| Crystal | Space group | Case | Method | Remark | net spin moment [μ_B/atom] | measured |
|---|---|---|---|---|---|---|
| FeMn2Ti3 | P4/mmm, no. 123 | - | DFT-LDA | - | 0.0 | - |
| Cu2Ir2Ni | R-3m, no. 166 | - | DFT-LDA | - | 0.0 | - |
| Br2CuF2K2 | C2/m, no. 12 | - | DFT (PBEsol) | - | 0.1 | - |
| Mo3Mn3Ir3SiGe2 | Imm2 | - | DFT (PBEsol) | doubtful | 0.5 | - |
| FePt2Ni | P4/mmm | +1% biaxial strain in the (001) plane | DFT-LDA | - | 1.1 | - |
| CoMn9Pt2 | P-3m1, no. 164 | - | hybrid DFT (HSE06) | not the ground state; doubtful: the run may have ended in a false, metastable or unconverged electronic or spin state | 1.1 | - |
| Mo4GeSn3 | P-43m | - | TM | - | 1.0 | - |
| AlPrSe2 | Pm, no. 6 | at the lattice parameters of PrGaSe2 | hybrid DFT (HSE06) | - | 0.5 | - |
| N4VW3 | P3m1, no. 156 | - | hybrid DFT (HSE06) | - | 0.1 | - |
| CoFeMnSn | Pmmm, no. 47 | at the lattice parameters of MnCoRuSn | hybrid DFT (HSE06) | - | 2.1 | unstrained CoFeMnSn (alloy, F-43m): saturation moment per atom = 1.01 μB (SQUID magnetometry) |
| WCo2Cu | I4/mmm | on the lattice of WRh2Cu | DFT (PBEsol) | - | 0.0 | - |
| Co4FeZn3 | P4/mmm, no. 123 | - | DFT (r2SCAN) | - | 1.1 | - |
| GaO8V3 | Cm, no. 8 | uniaxial strain ε = -2.4% along [010] | DFT-LDA | - | 0.2 | - |
| Te2V | P-3m1, no. 164 | - | BEEF-vdW | doubtful: it relaxed to a cell whose proportions differ from the given one's by over 8% | 0.4 | - |
| Ag2AuTi | Fmmm, no. 69 | - | hybrid DFT (HSE06) | - | 0.4 | - |
| CsCl-type CoSi | Pm-3m, no. 221 | [001]–[110] shear strain: +4.5% | OFR2 | - | 0.4 | - |